First-principles data

Crystal	Space group	Case	experiment	Method	Atomic volume [Å³/atom]
NbTaO₅	No. 10	+1.5% biaxial strain in the (001) plane	-	PET-MAD-S 1.6 (machine-learned potential)	14.0
Ti₃SrBa₂O₉	No. 65	at 16 GPa	-	r2SCAN	11.6
antimony telluride	No. 166	-	volume = 31.97 Å³/atom (302 K, diffraction)	optB88-vdW	34.3
AlCuTa	No. 38	at 4 GPa	-	EAM (force field)	14.7
wurtzite ZnTe	P63mc	-	volume = 27.59 Å³/atom (diffraction)	PBEsol	28.0
Nb₃Ta₂ZrN₆	No. 8	-	-	PBEsol	10.6
AlCu	No. 187	-2.25% uniaxial strain along [0001]	unstrained AlCu (C2/m): volume = 14.03 Å³/atom (diffraction)	PET-OMAD-S (machine-learned potential)	13.1
rock-salt ScN	Fm-3m	at 15 GPa	ScN (Fm-3m) at ambient pressure: volume = 11.46 Å³/atom (diffraction)	PET-OMAD-S (machine-learned potential)	10.4